Calculated properties

formula & space group & system & theory & remark & result & experiment \\
\hline
ilmenite-type lithium niobate(0001) & - & 13.9 Å thick & DFT-LDA & - & mean distance to the nearest neighbour 1.911 Å; distance between the film's outermost nuclei 12.21 Å; shortest distance between two atoms 1.877 Å & - \\
rutile germanium dioxide & P42/mnm & - & revPBE+D3(BJ) & doubtful: it includes the strain energy of another functional's geometry & formation energy -1.6 eV/atom & formation enthalpy -580.1 kJ/mol (298.15 K) \\
ZnHg3S2Te2 & P3m1 & - & SevenNet-0 (machine-learned potential) & doubtful: the cell and its end members may not have kept one structure & energy of mixing from Zn2STe and Hg2STe in the P3m1 structure 1.818 meV/atom & - \\
alpha-MgH2 & P42/mnm & - & PET-MAD-S 1.6+D3(BJ) (machine-learned potential) & - & volume 10 Å³/atom & volume 10.27 Å³/atom (diffraction) \\
MgZn5S2Se3Te & Pm & - & LAK & doubtful: it includes the strain energy of another functional's geometry & energy of mixing from Zn6S2Se3Te and Mg6S2Se3Te in the Pm structure 13.17 meV/atom & - \\
SrCaTi2O6 & I-42m & - & SevenNet-0 (machine-learned potential) & doubtful: the cell and its end members may not have kept one structure & energy of mixing from SrTiO3 and CaTiO3 in the I4/mcm structure 6.609 meV/atom & - \\
InAlAsSb(11-20) & R3m & 7.8 Å thick & DFT-LDA & - & density of states within about 0.2 eV of the Fermi level 0.274 states/eV per atom & - \\
TaNbC2 & R-3m & neutral Nb-on-Ta antisite, 28-atom cell & DFT-LDA & - & mean outward shift of the defect site's first shell of neighbours 0.015 Å; largest shift of a host atom 0.016 Å & - \\
BAlAsSb & Cm & - & rVV10 & - & density of states within about 0.4 eV of the Fermi level 0.085 states/eV per atom & - \\
PtPdSi2 & Pmn21 & (100) surface, 7.1 Å film & GGA-PBEsol & - & mean distance to the nearest neighbour 2.381 Å; distance between the film's outermost nuclei 5.247 Å; shortest distance between two atoms 2.347 Å & - \\
GeSb2Te4 (GST124) & - & neutral Te antisite on the Sb site (Te_Sb) (site 2 of 2) in a sheet, 28-atom simulation cell, with respect to the elemental phases & GGA-PBE & - & formation energy 0.9 eV & - \\
Ga2AlNP2(11-20) & P3m1 & 5.5 Å thick & PBE+D3(BJ) & - & electron affinity 4.7 eV & - \\
MgGeTiSnO6 & R3 & - & GGA-PBE & - & elastic constant C44 44.47 GPa; highest zone-centre vibration of the computed cell 723.0 cm⁻¹; energy of mixing from MgGeSn2O6 and MgGeTi2O6 in the R3 structure 8.999 meV/atom; Poisson's ratio (Hill average) 0.268; longitudinal speed of sound in a polycrystal 5.991 km/s; transverse speed of sound in a polycrystal 3.374 km/s & - \\
α-calcium(110) & - & 17.4 Å thick & GGA-PBEsol & - & surface energy 0.6 J/m2 & - \\
LiHg3(0001) & P63/mmc & 7.2 Å thick & LDA (VWN) & doubtful: it includes the strain energy of another functional's geometry & surface energy 0.7 J/m2 & - \\
BiSbSe3 & R3m & sheet, 1 layer & DFT-LDA & - & electron affinity 5.1 eV & - \\
orthorhombic palladium monogermanide(010) & - & 5.3 Å thick & DFT-LDA & - & work function 4.8 eV & - \\
SnMo3S8 & P-6m2 & neutral vacant S site (Va_S) (site 3 of 4), 36-atom supercell & optB88-vdW & - & density of states within about 0.4 eV of the Fermi level 0.179 states/eV per atom & - \\
AlGaAs2 & P4/mmm & - & r2SCAN meta-GGA & - & density of states within about 0.4 eV of the Fermi level 0.415 states/eV per atom & - \\
Hf2S (dihafnium sulfide) & P63/mmc & P incorporated on the S sublattice (P_S), sublattice concentration 1/8 & GGA-PBE & - & substitution energy 0.5 eV & - \\
thenardite (sodium sulfate) & Fddd & (001) slab, 9.3 Å thick & HSE06@PBE & - & calculated band gap 6.6 eV & - \\
IrAl3(11-20) & P63/mmc & 6.4 Å thick & GGA-PBE & - & mean distance to the nearest neighbour 2.503 Å; distance between the film's outermost nuclei 4.508 Å; shortest distance between two atoms 2.385 Å & - \\
Mg2Hg2SeS3 & Fmm2 & - & GGA-PBEsol & - & mean distance from Se to its 4 nearest neighbours 2.601 Å & - \\
MgLaTl & P-62m & - & GGA-PBEsol & - & density of states within about 0.4 eV of the Fermi level 0.460 states/eV per atom & - \\
TiPtSi & Pnma & Al incorporated on the Si sublattice (Al_Si), sublattice concentration 1/8 & r2SCAN+SOC & doubtful: it includes the strain energy of another functional's geometry & substitution energy 0.6 eV & - \\
Ge4Si & C2/m & - & SevenNet-0 (machine-learned potential) & - & volume 23 Å³/atom & - \\
wurtzite aluminum antimonide(10-10) & - & 11.3 Å thick & SCAN & doubtful: it includes the strain energy of another functional's geometry & surface energy 0.6 J/m2 & - \\
hexagonal molybdenum ditelluride & - & ultrathin sheet, 1 ML & vdW-DF-cx & - & electron affinity 3.9 eV & MoTe2 (P63/mmc): electron affinity 4.14 eV (film, 5.6 nm, UPS valence edge combined with the Tauc gap) \\
NiFe(11-20) & P-6m2 & 8.6 Å thick & MACE-MPA-0 (machine-learned potential) & - & surface energy 2.6 J/m2 & - \\
rock-salt zirconium nitride & Fm-3m & neutral N interstitial (N_i), 32-atom supercell & GGA-PBEsol & - & density of states within about 0.4 eV of the Fermi level 0.322 states/eV per atom & - \\
WMoSTe3 & P3m1 & neutral S interstitial (S_i), 24-atom simulation cell, with respect to the elemental phases & GGA-PBE & doubtful: it includes the strain energy of another functional's geometry & formation energy 3.0 eV & - \\
HfNbSe4 & P2/m & sheet, 1 layer & PBE+D3(BJ) & - & work function 5.0 eV & - \\